Computed values

Within DFT-PBEsol, InCuB2C2 (P-3m1, #164) is found to have an electronic density of states near the Fermi level (within about 0.2 eV) of 0.184 states/eV per atom.

Cu4OS (P-43m, #215) (-2% axial strain in the [111] direction) was studied in GW (G₀W₀@LDA), where its calculated smallest direct gap equals 1.727 eV.

Hf5Al2C3 (R-3m) (-3.6% biaxial strain in the (0001) plane) was studied in DFT-PBE (remark: doubtful), where its electronic density of states near the Fermi level (within about 0.2 eV) equals 0.294 states/eV per atom.

Within DFT-PBEsol, thortveitite-type scandium disilicate (remark: doubtful: the differences between the cells may be largely numerical noise or rounding) is found to have a harmonic mean of the directional hole effective masses of 3.140 m_0.

Within GFN1-xTB (tight binding), ordered Al0.875Ga0.125As (Pm, #6) is found to have a cell volume per atom of 22.0 A^3/atom.

Within DFT-r2SCAN, Al4P3N (P-43m, #215) is found to have a harmonic mean of the directional hole effective masses of 0.417 m_0, an arithmetic mean of the Voigt and Reuss shear moduli of 63.20 GPa, a polycrystalline Young's modulus (Hill) of 158.9 GPa, an elastic stiffness constant C11 of 167.1 GPa and an elastic stiffness constant C12 of 79.97 GPa.

GaSc5N6 (P3m1, #156) (lattice fixed to that of In5GaN6) was studied in DFT-HSE06, where its calculated band gap equals 3.23 eV.

Within DFT-PBE, a sheet of Bi2Te2Se (strained +2.4% along both in-plane axes) is found to have an effective mass of electrons of 0.09 m_0.

A sheet of tungsten disulfide (WS2) was studied in DFT-HSE06, where its calculated smallest direct gap equals 2.297 eV.

Within DFT-PBE, a sheet of Ge2PBr (strained -1.2% along both in-plane axes) is found to have an E_vac − E_VBM of 5.48 eV.

Experiment gives Te (P3221) a volume of 33.94 Å³/atom (diffraction). Within PBE+D3(BJ), trigonal tellurium is found to have a cell volume per atom of 32.1 A^3/atom.

ZnCuO2 (P21/m, #11) was studied in rVV10, where its theoretical density equals 5.778 g cm⁻³, its average nearest-neighbor distance equals 1.951 Å, its a-axis length equals 3.536 Å, its lattice parameter b equals 4.029 Å, its cell length c equals 6.513 Å and its conventional unit-cell parameter β equals 94.36 degrees.

ordered In0.5Ga0.5S (P-6m2, #187) was studied in PET-OMat-S+D3(BJ) (machine-learned potential), where its elastic stiffness constant C44 equals 9.26 GPa.

Within DFT (LDA), a sheet of germanium selenide (GeSe) (strained -1% along both in-plane axes) is found to have an E_vac − E_VBM of 4.21 eV.

Cd2SeS (F-43m) was studied in SevenNet-0 (machine-learned potential), where its E_f equals -0.63 eV/atom.

Hf2CaBaO6 (Pmm2, #25) (external pressure of 6 GPa) was studied in DFT (LDA), where its calculated smallest direct gap equals 3.821 eV.

A sheet of indium monosulfide (InS) (lattice fixed to that of InSe) was studied in PBE+D2, where its calculated band gap equals 1.61 eV.

Within rev-vdW-DF2, AlB5N4P2 (Cm, #8) is found to have an effective mass of electrons of 0.97 m_0.

Within DFT-PBE, ordered Ge0.25Si0.75O2 (P3, #143) (-1% isotropic strain within the (10-10) plane) is found to have a cell volume per atom of 16.4 A^3/atom.

HfZrPb2O6 (Pmm2, #25) (-1% isotropic strain within the (001) plane) was studied in DFT-r2SCAN, where its a-axis length equals 4.083 Å, its lattice parameter b equals 8.170 Å, its cell length c equals 4.275 Å, its theoretical density equals 9.084 g cm⁻³, its average nearest-neighbor distance equals 2.125 Å and its shortest Zr–neighbor distance in the first coordination shell equals 1.975 Å.

When unstrained Cd2As2O7 (C2/m) is measured, the volume is 13.55 Å³/atom (293 K, diffraction). Within DFT-PBEsol, thortveitite-type Cd2As2O7 (C2/m) (-2.4% uniaxial strain along [001]) is found to have a cell volume per atom of 13.8 A^3/atom.

BiInK2I6 (Fm-3m, #225) (external pressure of 1.5 GPa) was studied in PET-OMAD-S (machine-learned potential), where its cell volume per atom equals 42.5 A^3/atom.

AlTiCo (I4mm, #107) was studied in DFT-PBEsol, where its theoretical density equals 5.588 g cm⁻³, its average nearest-neighbor distance equals 2.483 Å, its a-axis length equals 2.816 Å, its cell length c equals 10.03 Å and its mean distance between the titanium site and the 14 closest atoms equals 2.795 Å.

ordered Sn0.25Ge0.75O2 (P2, #3) (+1% axial strain in the [001] direction) was studied in rigid-ion Morse (force field), where its cell volume per atom equals 10.0 A^3/atom.